| compound | space group | functional | remark | formation energy per atom [eV/atom] | observed |
|---|---|---|---|---|---|
| hexagonal ReMo2WS8 | #187 | r2SCAN | doubtful: it includes the strain energy of another functional's geometry | -0.78 | - |
| tetragonal mercurous bromide | #139 | rSCAN | doubtful: it includes the strain energy of another functional's geometry | -0.59 | formation enthalpy = -206.9 kJ/mol for Hg2Br2 (compiled standard thermodynamic table) |
| monoclinic Nb5TaZrN7 | #8 | PBE | - | -1.30 | - |
| orthorhombic Mo2HfSi6 | #21 | r2SCAN | - | -0.41 | - |